Computed values

Within optB86b-vdW, CuO (P42/mmc) is found to have a N(E) within ~0.2 eV of EF of 0.564 states/eV per atom and an average electron speed at the Fermi level of 2.918 10⁵ m/s.
Within MACE-MPA-0+D3(BJ) (machine-learned potential), BiSbSe3 (R3m) is found to have a mean atomic volume of 27.3 Å³/atom.
BaCaTi2O6 (P4/mmm) (+1.5% uniaxial strain along [100]) was studied in PBEsol, where its unit cell dimension c equals 7.792 angstrom, its theoretical density equals 5.071 g cm⁻³, its mean nearest-neighbor separation equals 2.101 angstrom, its smallest first-neighbour distance of calcium equals 2.675 angstrom, its distance from calcium to the furthest atom in its first coordination sphere equals 2.785 angstrom and its average strain perpendicular to the loading direction equals -0.375 %.
Within PBE, K2NaCl3 (No. 164) (+1.5% equibiaxial strain in (0001), other strain components zero) is found to have a calculated minimum direct band gap of 4.879 eV.
Within LDA, Mg3AsH3 (No. 221) is found to have an electron effective mass of 0.24 m0.
Within WC, InB5N2Sb4 (No. 156) is found to have a N(E) within ~0.4 eV of EF of 0.137 states/eV per atom.
ordered RuCl2.5Br0.5 (No. 38) (+3% equibiaxial strain in (001)) was studied in r²SCAN+rVV10, where its N(E) within ~0.2 eV of EF equals 0.778 states/eV per atom.
silver selenide (Ag2Se) (No. 225) (-1.2% equibiaxial strain in (001)) was studied in PBE, where its E_strain equals 0.148 meV atom⁻¹ and its mean biaxial stress (tension positive) equals -0.094 GPa.
Ca3In (Fm-3m) (+1.5% biaxial strain in the (111) plane, other dimensions held) was studied in r2SCAN, where its N(E) within ~0.2 eV of EF equals 0.656 states/eV per atom, its average electron speed at the Fermi level equals 4.396 10⁵ m/s, its E_strain equals 3.186 meV atom⁻¹ and its mean biaxial stress (tension positive) equals 0.984 GPa.
Experimentally, ReO3 (Pm-3m) has a = 3.742 Å (ReO3 type, simple cubic) and a density of 7.43 g/cm³. cubic rhenium trioxide was studied in PBEsol, where its a equals 3.768 angstrom, its theoretical density equals 7.271 g cm⁻³, its mean nearest-neighbor separation equals 1.884 angstrom, its smallest first-neighbour distance of oxygen equals 1.884 angstrom and its distance from oxygen to the furthest atom in its first coordination sphere equals 1.884 angstrom.
TaIrO4 (Cmmm) was studied in r2SCAN (remark: doubtful: it includes the strain energy of another functional's geometry), where its heat of formation equals -2.01 eV per atom.
Within Vashishta (force field), indium phosphide (InP) (+1% equibiaxial strain in (001), other strain components zero) is found to have an E_strain of 2.439 meV atom⁻¹ and a mean biaxial stress (tension positive) of 1.508 GPa.
In experiments on KNbO3 (P4mm), the volume is 12.98 Å³/atom (diffraction). Within r²SCAN+D3(BJ)-ATM, rhombohedral perovskite potassium niobate (initial symmetry R3c) is found to have a mean atomic volume of 12.9 Å³/atom.
Within PBEsol, BaSrHf2O6 (No. 225) (+1.6% equibiaxial strain in (110), other strain components zero) is found to have a mean biaxial stress (tension positive) of 6.153 GPa.
Within r2SCAN, GaLuO3 (No. 155) (remark: doubtful: it includes the strain energy of another functional's geometry) is found to have a heat of formation of -2.84 eV per atom.
Within PBE, Sr6GaN5 (No. 193) is found to have a calculated minimum direct band gap of 0.306 eV.
In2AlP2As (No. 44) (ε_[010] = -1%, uniaxial) was studied in MACE-MPA-0 (machine-learned potential), where its E_strain equals 0.663 meV atom⁻¹ and its applied uniaxial stress (σ > 0 for tension) equals -0.841 GPa.
In the lab, NaBH4 (P42/nmc) shows a bulk modulus of 22.2 GPa (tetragonal). Within PBEsol, NaBH4 (P42/nmc) is found to have an incompressibility of 24 GPa.
Pb3ZrTi2O9 (No. 123) was studied in SevenNet-0 (machine-learned potential), where its mean atomic volume equals 13.4 Å³/atom.
SiSSe (P3m1) was studied in PET-MAD-S 1.6+D3(BJ) (machine-learned potential), where its mean atomic volume equals 19.6 Å³/atom.
Experiment gives CaS (Fm-3m) a volume of 23.03 Å³/atom (diffraction). rocksalt calcium sulfide (No. 225) was studied in PET-OMAD-S (machine-learned potential), where its mean atomic volume equals 22.3 Å³/atom.
Within PBEsol, CaPbSn2O6 (No. 123) is found to have a mean atomic volume of 13.3 Å³/atom.
As measured, unstrained PbS0.5Se0.5 (alloy, Fm-3m) has a band gap of 0.33 eV (300 K). ordered PbS0.5Se0.5 (No. 129) (+1.5% equibiaxial strain in (001), other strain components zero) was studied in r2SCAN, where its calculated bandgap equals 0.74 eV.
Within WC, R-phase bismuth ferrite (+3.6% equibiaxial strain in (0001)) is found to have an electron effective mass of 3.14 m0.
alpha-sodium hydroxide (No. 63) ([100]–[010] shear strain: +1.8%) was studied in PET-OMAD-S+D3(BJ) (machine-learned potential), where its E_strain equals -0.798 meV atom⁻¹ and its shear stress σs equals -0.686 GPa.
NbWMo2Ge8 (No. 47) was studied in r2SCAN, where its N(E) within ~0.4 eV of EF equals 0.257 states/eV per atom.
Within HSE06, ordered InP0.375As0.625 (No. 6) (Pm site ordering, fraction of unlike pairs = 46%) is found to have a calculated bandgap of 0.71 eV.
Measurements on FeAl (Pm-3m) find a volume of 12.32 Å³/atom (diffraction). Within PBE, FeAl (Pm-3m) is found to have a mean atomic volume of 12.0 Å³/atom.
Within non-SCC DFTB (tight binding), silica (SiO2) (No. 33) (+3% equibiaxial strain in (001)) is found to have an E_strain of 4.441 meV atom⁻¹ and a mean biaxial stress (tension positive) of 1.701 GPa.
InGa4P4Sb (No. 160) (ε_[0001] = +1%, uniaxial) was studied in HSE06, where its calculated minimum direct band gap equals 0.380 eV.
SnGe4S2Se3 (No. 160) (+2% equibiaxial strain in (10-10)) was studied in PET-OMat-S (machine-learned potential), where its E_strain equals 2.877 meV atom⁻¹ and its mean biaxial stress (tension positive) equals 0.947 GPa.
Hg4Zn2Se3Te3 (No. 6) (+1% equibiaxial strain in (100)) was studied in PBEsol, where its a equals 7.468 angstrom, its b equals 4.401 angstrom, its unit cell dimension c equals 10.83 angstrom, its theoretical density equals 7.247 g cm⁻³, its mean nearest-neighbor separation equals 2.615 angstrom and its smallest first-neighbour distance of zinc equals 2.473 angstrom.